Q: What does DFT-PBE give for calcite-type magnesium carbonate (biaxially strained by +3% in the (0001) plane)?
A: The strain energy per atom is 13.15 meV/atom and the average in-plane stress (tensile positive) is 7.350 GPa.

Task: estimate the SevenNet-l3i5+D3(BJ) (machine-learned potential) result for ZrGe2SiO8 (Cmmm, #65).
Answer: mean atomic volume 10.0 Å3/atom

Q: What does DFT-PBE give for SrGa2ZrO6 (R32, #155) (remark: doubtful: it includes the strain energy of another functional's geometry)?
A: The enthalpy of formation is -2.33 eV/atom.

Task: estimate the DFT-PBEsol result for CdHgSTe (P3m1, #156) (biaxially strained by -1% in the (0001) plane).
Answer: (0001) out-of-plane strain 0.824 %

Q: What does DFT-PBEsol give for bcc Fe (Im-3m)?
A: The mean atomic volume is 10.8 Å3/atom.
Measurements on it find a volume of 11.76 Å³/atom (298 K, diffraction).

Q: What does PET-MAD-S 1.6 (machine-learned potential) give for YW6P4Cl4 (P-1, #2) (remark: without LO-TO splitting)?
A: The maximum zone-center phonon frequency (no LO-TO splitting) is 403 cm-1.

Q: What does DFT-r2SCAN give for HfTaC2 (P4/mmm, #123) (at 20 GPa)?
A: The electronic DOS in a window of about ±0.2 eV centered on the Fermi energy is 0.240 states/eV per atom.

Task: estimate the PET-OMat-S (machine-learned potential) result for ThCo2H2 (P6/mmm, #191).
Answer: mean atomic volume 11.3 Å3/atom

Q: What does DFT-PBE give for Sr2BiAsO6 (I4/m, #87) (under biaxial strain of -4.5% in the (001) plane, other dimensions fixed)?
A: The strain energy per atom is 58.03 meV/atom and the average in-plane stress (tensile positive) is -15.96 GPa.

Q: What does DFT-r2SCAN give for Hf2ZrTiO8 (Cm) (-3% biaxial strain in the (010) plane)?
A: The mean atomic volume is 12.9 Å3/atom.

Q: What does DFT-PBEsol give for delafossite copper(I) aluminate (R-3m, #166)?
A: The theoretical lowest direct bandgap is 2.491 eV.

Task: estimate the DFT-PBEsol result for Sc2O3 (R-3c) (on the lattice of In2O3) (remark: without LO-TO splitting).
Answer: maximum zone-center phonon frequency (no LO-TO splitting) 554 cm-1
In the lab, unstrained Sc2O3 (Ia-3) shows a highest zone-centre phonon of 669 cm⁻¹ (powder, Raman).

Task: estimate the MACE-MPA-0 (machine-learned potential) result for Ag3Cu3Sn2 (Pm) (+3% biaxial strain in the (001) plane).
Answer: strain energy per atom 9.751 meV/atom and average in-plane stress (tensile positive) 2.956 GPa

Q: What does DFT-PBE give for M'-type lutetium orthotantalate (biaxially strained by +1% in the (001) plane)?
A: The average electron effective mass is 1.97 m₀.

Q: What does DFT-PBE give for GaAl3O6 (R-3)?
A: The theoretical E_g is 4.68 eV.
In experiments on GaAl3O6 (alloy, R-3c), the band gap is 7.88 eV (film, XPS energy-loss onset).

Task: estimate the rVV10 result for GeAs2S2Te2 (R3m, #160).
Answer: average electron effective mass 0.14 m₀

Task: estimate the DFT-PBE result for barium titanium oxide (BaTiO3) (Amm2, #38).
Answer: ε_∞ (isotropic average) 5.926 and mean long-wavelength refractive index 2.434
When BaTiO3 (Amm2) is measured, the refractive index is 2.395 (orthorhombic, at 589 nm, least principal value). When BaTiO3 (P4mm) is measured, the electronic permittivity is 5.76 (approximate, square of visible refractive index 2.4).

Task: estimate the HSE06@PBE result for HfZr3S8 (P-4m2, #115).
Answer: theoretical E_g 1.94 eV

Q: What does PBE+D3 give for Ga2SeS (R3m, #160)?
A: The theoretical E_g is 1.03 eV.

Task: estimate the DFT-PBE result for wurtzite ZnTe (P63mc) (+1% biaxial strain in the (0001) plane, other dimensions held).
Answer: average distance from each atom to its closest neighbor 2.693 Å, shortest Te–X distance (X in the first shell) 2.693 Å and longest Te bond length in the first coordination shell 2.695 Å

Task: estimate the PET-OMat-S (machine-learned potential) result for NiCu7In4 (P-3m1, #164).
Answer: polycrystalline shear modulus in the Voigt-Reuss-Hill approximation 18.75 GPa, VRH-averaged elastic modulus E 53.13 GPa, second-order elastic constant C11 170.2 GPa, second-order elastic constant C12 89.80 GPa, second-order elastic constant C13 67.08 GPa and second-order elastic constant C33 172.1 GPa

Task: estimate the MACE-MPA-0+D3(BJ) (machine-learned potential) result for ZrTi5N4O6 (Cm, #8) (remark: without LO-TO splitting).
Answer: maximum zone-center phonon frequency (no LO-TO splitting) 693 cm-1

Q: What does PET-MAD-S 1.6+D3(BJ) (machine-learned potential) give for GeSiC2 (R3m, #160)?
A: The mean atomic volume is 11.0 Å3/atom.

Task: estimate the GLLB-SC result for PbHgTe2 (P3m1).
Answer: theoretical E_g 0.78 eV